DFT results

Rb2CaSnO4 (P2/m)
functional: DFT-r2SCAN
mean electronic relative permittivity: 3.472
long-wavelength refractive index (mean over directions): 1.863

Pb3SnS4 (P4/mmm)
functional: DFT (LDA)
theoretical band gap: 0.00 eV

ordered Sn0.75Ge0.25C (Amm2)
functional: SevenNet-l3i5 (machine-learned potential)
volume: 15.6 Å³ per atom

NaAgZnSnS4 (I-4)
functional: DFT-PBEsol
remark: doubtful
static permittivity: 9.2

InSbF6 (C2/m), +1.5% shear strain between [100] and [010]
functional: DD-RSH-CAM+SOC
remark: doubtful: the cells may differ in a second way, such as a distortion that only some of them made, so their differences needn't come from the stated change
theoretical band gap: 6.55 eV

Sr2Ca2Pb2P2BiSb (Cm)
functional: CAM-B3LYP+SOC
remark: doubtful: it relaxed to a cell whose proportions differ from the given one's by over 8%
theoretical smallest direct gap: 2.019 eV

YScIn2N4 (I4/mmm), under an applied pressure of 16 GPa
functional: rSCAN
theoretical smallest direct gap: 1.194 eV

NiCuAl2 (P-6m2)
functional: r²SCAN+rVV10
volume: 12.6 Å³ per atom

Ga2O3 (gallium(III) oxide) (Pbcn), -1% [001] uniaxial strain
functional: evGW0@PBEsol
theoretical smallest direct gap: 4.731 eV
experimental value: unstrained Ga2O3 (β, C2/m): smallest direct gap 4.9 eV (ARPES)

Cu2CdIn2Se3S2 (Cm)
functional: HISS
theoretical smallest direct gap: 1.494 eV
hole mass (harmonic mean over directions): 0.414 m_e

MoPbO2 (C2/m)
functional: MS0
density of states within about 0.4 eV of the Fermi level: 0.433 states/eV per atom
largest spin moment on one atom: 2.235 μB

TiGe2O6 (P-31m)
functional: DFT-r2SCAN
density: 5.571 g/cm³
mean distance to the nearest neighbour: 1.898 Å
lattice constant a: 4.803 Å
lattice constant c: 4.313 Å
mean distance from the Ti site to its 6 nearest neighbours: 1.989 Å

YGa4AlN6 (P3m1)
functional: r²SCAN+D3(BJ)
lowest optical phonon at the zone centre (negative if imaginary): 31.93 cm⁻¹
mean electronic relative permittivity: 5.658
long-wavelength refractive index (mean over directions): 2.379
birefringence (extraordinary less ordinary index): -0.070

ordered In0.8Ga0.2N (I-4)
functional: DFT-HSE06
theoretical smallest direct gap: 0.880 eV
experimental value: In0.8Ga0.2N (alloy, P63mc): band gap 0.98 eV (film, 10 K, photoluminescence)

Sc4Al3InO12 (P-1)
functional: DFT-PBEsol
static permittivity: 24.4

ScLu2AlO6 (C2/m)
functional: MACE-MPA-0 (machine-learned potential)
remark: without LO-TO splitting
top optical phonon: 691 cm⁻¹

delafossite RhPdO2, -3% [11-20] uniaxial strain
functional: DFT-r2SCAN
lowest optical phonon at the zone centre (negative if imaginary): 141.6 cm⁻¹

MgPdCuGe (F-43m)
functional: DFT (LDA)
volume: 14.1 Å³ per atom

BaAsH (P21/m)
functional: DFT-r2SCAN
volume: 26.5 Å³ per atom

BaYBS4 (C2/m), fixed BaBiBS4 cell
functional: DFT-HSE06
theoretical smallest direct gap: 2.747 eV

Sr2AuAg (P4/mmm)
functional: DFT-PBEsol
density of states within about 0.2 eV of the Fermi level: 0.695 states/eV per atom
mean Fermi velocity: 5.369 10⁵ m/s
shear modulus (Hill average): 19.24 GPa
Young's modulus (Hill average): 49.61 GPa
elastic constant C11: 63.46 GPa
elastic constant C12: 27.69 GPa

LiBr2 (P-1)
functional: SevenNet-l3i5 (machine-learned potential)
volume: 29.1 Å³ per atom

TiTaSi (P4/nmm)
functional: DFT-HSE06
volume: 16.4 Å³ per atom

Ru2Pt3Ag (P4/mmm), fixed Ru2Ni3Ag cell
functional: r²SCAN-L
density of states within about 0.2 eV of the Fermi level: 1.103 states/eV per atom